First-principles data

In the lab, Tl3BO3 (P63/m) shows a volume of 20.09 Å³/atom (diffraction).
Q: What does r²SCAN give for Tl3BO3 (space group P63/m)?
A: The volume per atom is 20 Å^3/atom.

Task: estimate the r²SCANh result for Ga15SbN16 (space group P3m1).
Answer: volume per atom 12 Å^3/atom

Q: What does r²SCAN give for LiSc2Tc (space group Fm-3m)?
A: The volume per atom is 18 Å^3/atom.

Q: What does r²SCAN give for LaMg2Ge2 (space group P4/mmm)?
A: The volume per atom is 22 Å^3/atom.

Q: What does r²SCANh give for Ga15AlN16 (space group P3m1)?
A: The volume per atom is 11 Å^3/atom.

Task: estimate the r²SCAN+rVV10 result for BaGaGeH (space group P3m1).
Answer: volume per atom 21 Å^3/atom

Q: What does r²SCAN give for Cu26Sb (space group Fm-3m)?
A: The volume per atom is 12 Å^3/atom.

Experimentally, GaN (P63mc) has a volume of 11.52 Å³/atom (diffraction).
Task: estimate the r²SCANh result for wurtzite GaN (space group P63mc).
Answer: volume per atom 11 Å^3/atom

Q: What does r²SCAN give for Heusler LiNi2Ge?
A: The volume per atom is 11 Å^3/atom.